| Crystal | Symmetry | Method | Cell volume per atom [A^3/atom] | observed |
|---|---|---|---|---|
| monoclinic BeLiN | #14 | PBEsol | 8 | volume = 8.58 Å³/atom (diffraction) |
| ZrO2 | P42/nmc | TM | 11 | volume = 11.13 Å³/atom (diffraction) |